Calculated properties

In experiments on unstrained VNi2 (Immm), the volume is 11.57 Å³/atom (diffraction). When Pt2Mo-type VNi2 (Immm) (-1% biaxial strain in the (100) plane) is calculated with PET-OMAD-S (machine-learned potential), the atomic volume is 10.9 Å^3/atom.